Computed values

DFT-r2SCAN predicts that Cs2 O9 Os2 (space group No. 166) has a crystallographic density Dx of 4.46 g cm⁻³, an E_compound − E_competing phases of 89 meV per atom and a cohesive energy of 4.56 eV/atom. r2SCAN+rVV10 predicts that Ag2 C9 Cl8 Mg3 (space group No. 164) has a magnetization M of 0.0 μB per atom. DFT-HSE06 predicts that Ca2NiOsO6 (space group P21/c) has a Heyd–Scuseria–Ernzerhof (HSE06) energy gap Eg of 0.97 eV. As measured, it has a band gap of 0.33 eV (polycrystal, transport gap from activated four-probe dc conductivity). r2SCAN+rVV10 predicts that Cl3 Cs1 Cu2 (space group No. 63) has a cell volume per atom of 25 Å³ per atom. Experimentally, it has a volume of 26.32 Å³/atom (diffraction). DFT-r2SCAN predicts that Mn5 O13 P2 (space group No. 2) has a cell volume per atom of 14 Å³ per atom. PET-MAD, harmonic (on a structure that the potential relaxed and DFT didn't) predicts that Pd1 S6 Ta2 (space group No. 12) has a lowest Γ-point optical phonon frequency from a machine-learned potential (negative if imaginary) of 62 cm^-1, an ω_max(Γ) (MLIP, no LO-TO splitting) of 385 cm^-1, a lowest phonon frequency at cell-doubling wavevectors from a machine-learning potential (negative if imaginary) of 6 cm^-1, a largest imaginary phonon frequency from a machine-learning potential (given as negative, 0 if none) of 0 cm^-1, a highest phonon frequency from a machine-learned interatomic potential of 388 cm^-1 and an average phonon frequency from a machine-learning interatomic potential of 231 cm^-1. DFT-r2SCAN gives cubic dititanium carbide a magnetization M of 0.0 μB per atom. DFT-r2SCAN predicts that B1 C3 N3 Sr2 (space group No. 8) has a cell volume per atom of 17 Å³ per atom. r2SCAN+rVV10 predicts that ordered Hg0.5Cd0.5Te (space group No. 122) has a magnetization M of 0.0 μB per atom. r2SCAN+rVV10 predicts that Br1 Cl4 Rb2 Sb1 (space group No. 5) has a calculated energy gap of 1.6 eV. DFT-r2SCAN gives CsBaRuO4 (space group P4/nmm) a cell volume per atom of 17 Å³ per atom. r2SCAN+U gives Ag3Cu3Mn2O10 (space group P-1) a maximum magnetic moment on an individual atom of 2.67 μB, a spin polarization ratio at the Fermi energy (absolute value) of 6 % and an E(lowest non-FM order) − E(FM) of -59 meV per magnetic atom. DFT-PBE predicts that Al1 B6 Ti2 (space group No. 191) has a bulk modulus of 235 GPa. DFT-PBE gives B1 O3 Si1 (space group No. 167) a magnetization M of 0.0 μB per atom. r2SCAN+rVV10 predicts that Bi1 Cl1 O2 Sr1 (space group No. 123) has a crystallographic density Dx of 6.18 g cm⁻³ and a cohesive energy of 4.50 eV/atom. DFT-PBE gives Sb1 Tb1 Te1 (space group No. 129) (remark: 4f moments left out) a magnetization M of 0.0 μB per atom. DFT-r2SCAN gives Br1 I2 Li6 N1 (space group No. 225) a magnetization M of 0.0 μB per atom. DFT-r2SCAN gives Na1 O6 V1 W1 (space group No. 143) a crystallographic density Dx of 5.24 g cm⁻³, an E_compound − E_competing phases of 39 meV per atom and a cohesive energy of 5.80 eV/atom. DFT-PBE gives La2 S2 Se1 (space group No. 62) a formation energy of -2.2 eV/atom. DFT-PBE predicts that zircon-type LuVO4 (space group I41/amd) has a magnetization M of 0.0 μB per atom. DFT-r2SCAN predicts that Ti3Ru3BeGe2 (space group P-62m) has a formation energy of -0.8 eV/atom. r2SCAN+rVV10 predicts that Ba2Ca2As2Te (space group R-3m) has a crystallographic density Dx of 4.22 g cm⁻³, an E_compound − E_competing phases of 2 meV per atom and a cohesive energy of 4.11 eV/atom. isotropic Eliashberg theory in PBEsol predicts that Nd1 Sb1 Te1 (space group No. 129) has an isotropic Migdal–Eliashberg critical temperature of 0.0 K. r2SCAN+rVV10 gives Cl6 Cu1 Li1 Rb2 (space group No. 164) a formation energy of -1.6 eV/atom. DFT-r2SCAN gives ThVS3 (space group Pnma) a calculated Eg^dir of 1.06 eV. DFT-r2SCAN predicts that Mg1 Mn1 S2 (space group No. 15) has a crystallographic density Dx of 3.40 g cm⁻³, an E_compound − E_competing phases of 48 meV per atom and a cohesive energy of 4.06 eV/atom. DFT-r2SCAN gives As1 Mg1 Na1 (space group No. 216) a cell volume per atom of 23 Å³ per atom. Experimentally, As1 Mg1 Na1 (P4/nmm) has a volume of 23.26 Å³/atom (diffraction). DFT-PBEsol gives Eu1 F6 Si1 (space group No. 166) a f-electron excitation energy to the unoccupied bands in the Hubbard-I approximation of 4.6 eV. r2SCAN with independent particles and HSE06's gap gives monoclinic GeAs (space group C2/m) (gap: HSE06, wavelength: 589, thickness: 500) an independent-particle electronic dielectric constant of 15.19. DFT-r2SCAN gives BZT (barium zinc tantalate) a crystallographic density Dx of 7.92 g cm⁻³, an E_compound − E_competing phases of -45 meV per atom and a cohesive energy of 6.38 eV/atom. As measured, it has a density of 7.92 g/cm³ (1:2 ordered hexagonal perovskite, theoretical density from lattice parameters). r2SCAN+D4 gives SCl6 (sulfur hexachloride) (space group No. 82) a crystallographic density Dx of 2.00 g cm⁻³ and an E_compound − E_competing phases of 12 meV per atom. DFT-r2SCAN gives Ag1 Cr1 Se4 Zr1 (space group No. 74) a crystallographic density Dx of 5.66 g cm⁻³, an E_compound − E_competing phases of 14 meV per atom and a cohesive energy of 4.16 eV/atom.